[PBE+D3(BJ)] Al5P3As2 [Cm] (remark: doubtful: it includes the strain energy of another functional's geometry): enthalpy of formation = -0.51 eV per atom
[DFT-PBEsol] CsCuTiN2 [P-4m2]: enthalpy of formation = -0.63 eV per atom
[PET-OMat-S (machine-learned potential)] TiWO5 [Amm2], +3.6% biaxial strain in the (001) plane: E(ε) − E(0) = 48.89 meV per atom, ⟨σ_∥⟩ (tension positive) = 15.08 GPa
[DFT-PBEsol] Fe3Co2Ni7 [Pmmm]: net magnetic moment μ = 1.34 μ_B/atom
[DFT-PBEsol] NaLiTa2O6 [R3]: a-axis length = 5.345 Å, lattice constant c = 13.74 Å, ρ_calc = 7.150 g/cc, mean NN distance = 1.992 Å
[rev-vdW-DF2] TaWS4 [P-6m2], using the TaWSe4 cell parameters: N(E) within ~0.2 eV of E_F = 0.425 states/eV per atom
[PET-MAD-S 1.6 (machine-learned potential)] GaSc2N3 [P3m1]: elastic stiffness c44 = 74.14 GPa, ν (Hill average) = 0.352, longitudinal sound velocity v_l (polycrystalline) = 6.574 km/s, aggregate shear-wave velocity V_S = 3.140 km/s, Debye temperature from elastic constants = 444.1 K
[MACE-MPA-0 (machine-learned potential)] hcp Co [P63/mmc]: V/N = 10.9 A^3/atom [experiment: volume = 11.07 Å³/atom (diffraction)]
[DFT-PBEsol] Ge2STe [Cm], -2.4% uniaxial strain along [100] (remark: doubtful: the gap is so narrow that the bands may be inverted): average electron effective mass = 0.13 mₑ
[DFT-PBE] Mg2Cd2HgSe5 [P3m1], +3% biaxial strain in the (11-20) plane: out-of-plane strain ε_⊥ for the (11-20) orientation = -2.776 %
[WC] In2ScAlN4 [Cm], uniaxial strain ε = -1% along [100]: average electron effective mass = 0.19 mₑ
[PET-MAD-S 1.6 (machine-learned potential)] HfNbCN [P4/mmm]: isotropic shear modulus μ (Hill approximation) = 148.4 GPa, Hill-averaged Young's modulus = 371.5 GPa, elastic stiffness c11 = 458.7 GPa, elastic stiffness c12 = 215.8 GPa, elastic stiffness c13 = 91.59 GPa, elastic stiffness c33 = 529.6 GPa
[DFT-PBE] Hf4C3N [Pm-3m], (001) plane strained biaxially by +1.6%: N(E) within ~0.2 eV of E_F = 0.180 states/eV per atom, E(ε) − E(0) = 10.95 meV per atom, ⟨σ_∥⟩ (tension positive) = 8.725 GPa
[MACE-MPA-0+D3(BJ) (machine-learned potential)] In3Ga4AlSe8 [P3m1], uniaxial strain ε = -1% along [1-100]: V/N = 26.5 A^3/atom
[revTPSS] TaNb7N8 [Fmm2]: V/N = 10.8 A^3/atom
[DFT (r2SCAN)] Ti3Ru2Al3 [Pmm2], uniaxial strain ε = -1.6% along [100]: net magnetic moment μ = 0.19 μ_B/atom